1. ordered Ga0.5Al0.5N in P3m1, No. 156: LDA lowest optical phonon at the zone centre (negative if imaginary) 185.3 cm⁻¹
2. Pt9Fe2Mn in P4/mmm, No. 123: AM05 (remark: doubtful: it includes the strain energy of another functional's geometry) formation energy -0.20 eV per atom
3. cubic perovskite HfPbO3: HSE06@PBE calculated band gap 3.54 eV [experiment: HfPbO3 (perovskite, Pbam): band gap = 3.4 eV (optical measurement)]
4. In5NP3As in Cc, No. 9, ordering with Cc symmetry, 47% of pairs unlike: PET-OMat-S (machine-learned potential) volume 24.6 Å³ per atom
5. HfCu in Pm-3m, No. 221: revPBE mean Fermi velocity 3.053 10⁵ m/s, spin polarisation near the Fermi level 10.46 %, largest spin moment on one atom 0.288 μB
6. VGaS2Se2 in Pm, No. 6, strained +1.2% in shear between [001] and [010]: PBE+D3(BJ) density of states within about 0.2 eV of the Fermi level 0.484 states/eV per atom, spin polarisation near the Fermi level 17.41 %, energy relative to the unstrained cell 0.298 meV/atom, shear stress 0.403 GPa
7. AlNbTiC in P-6m2, No. 187, biaxially strained by -0.8% in the (0001) plane: PBEsol density of states within about 0.2 eV of the Fermi level 0.336 states/eV per atom, energy relative to the unstrained cell 2.302 meV/atom, mean in-plane stress, positive in tension -3.030 GPa
8. LiRbO8Br2 in R3m, No. 160: PBE+D3(BJ) density 2.328 g/cm³, mean distance to the nearest neighbour 1.774 Å, lattice constant a 5.994 Å, lattice constant c 26.15 Å, mean distance from the Li site to its 3 nearest neighbours 1.941 Å
9. InSc4YN6 in Cm, No. 8, strained +2.4% in shear between [010] and [001]: PBEsol (remark: doubtful) mean electronic relative permittivity 10.41, long-wavelength refractive index (mean over directions) 3.226
10. Ti7NiSi8 in Pm, -2.4% biaxial strain in the (001) plane: r²SCAN calculated band gap 0.00 eV
11. ordered Cd0.5Hg0.5Te in P3m1, No. 156: LDA volume 33.8 Å³ per atom
12. ordered Zr0.25Ti0.75Si in Pmmm, No. 47: PET-MAD-S 1.6 (machine-learned potential) (remark: without LO-TO splitting) highest zone-center phonon frequency 386 cm⁻¹
13. ordered Sc0.25Ga0.75N in Pm-3m, No. 221, (110)-plane biaxial strain: +1.5%, cell clamped out of plane: GFN1-xTB (tight binding) (remark: without LO-TO splitting) highest zone-center phonon frequency 389 cm⁻¹
14. ordered InP0.5As0.5 in P-4m2, No. 115: GFN1-xTB (tight binding) bulk modulus 60 GPa
15. Al in Fm-3m, at 1.5 GPa: r²SCAN lattice constant a 3.969 Å, density 2.867 g/cm³, mean distance to the nearest neighbour 2.806 Å, shortest distance from Al to its first shell of neighbours 2.806 Å, longest distance from Al to its first shell of neighbours 2.806 Å, change in volume -1.523 % [experiment: Al (Fm-3m) at ambient pressure: density = 2.7 g/cm³ (cast); Al (fcc, Fm-3m) at ambient pressure: a = 4.05 Å]
16. TaNbP2 in Imm2, +3% biaxial strain in the (001) plane: PBEsol longest distance from P to its first shell of neighbours 2.571 Å, strain normal to the (001) plane -2.647 %